Calculated properties

crystal  space group  case  functional  remark  result  experiment
Al2GaP2Sb  Imm2  -  HSE06 hybrid DFT  -  V/N 23.1 Å³/atom  -
Y-Pd-Cu compound YPdCu2  Fm-3m  -  SCAN+rVV10  -  enthalpy of formation -0.33 eV per atom  -
SbN9  R-3  at 8 GPa  HSE06+D3(BJ)  -  theoretical electronic band gap 2.89 eV  -
Ga2STe2  Cm  -  r2SCAN meta-GGA  doubtful: two programs disagree under PBEsol  mean nearest-neighbor distance dNN(Ga) 2.229 Å  -
BaY2O4  Fd-3m  -  HSE06 hybrid DFT  -  V/N 17.5 Å³/atom  -
MgGeBi2  I-42d  -  HSE06 hybrid DFT  -  enthalpy of formation 0.04 eV per atom  -
Cd2BeS2Te  P3m1  -  r²SCAN+D3(BJ)  -  V/N 24.2 Å³/atom  -
lead hafnium oxide PbHfO3  R3m  -  HSE06 hybrid DFT  -  theoretical direct gap Eg,dir 4.131 eV  PbHfO3 (perovskite, Pbam): band gap 3.4 eV (optical measurement)
lead tungsten oxide PbWO5  Cm  -  r²SCAN+rVV10  doubtful: it includes the strain energy of another functional's geometry  enthalpy of formation -1.62 eV per atom  -
CaO4Se  I4_1/amd  -  HISS+SOC  -  theoretical direct gap Eg,dir 6.965 eV  -
InBiTe2  R3m  -  DFT (PBEsol)  without LO-TO splitting  maximum zone-center phonon frequency (no LO-TO splitting) 117 1/cm  -
FLiO3Se  C2/m  keeping the LiSO3F lattice  HSE06+D3(BJ)  -  theoretical direct gap Eg,dir 6.125 eV  -
Se4SiTl2Zn  I-42m  -  PET-OMat-S (machine-learned potential)  -  V/N 27.2 Å³/atom  -
ordered PbS0.25Se0.5Te0.25  R3m  -  SevenNet-l3i5 (machine-learned potential)  -  enthalpy of formation -0.52 eV per atom  -
Zr5Ru3  P4/mmm  -1.5% uniaxial strain along [110]  r2SCAN meta-GGA  -  mean strain normal to the load axis 0.544 %  -
BeAg2TiSe4  I-42m  -  r2SCAN meta-GGA  -  theoretical electronic band gap 0.87 eV  -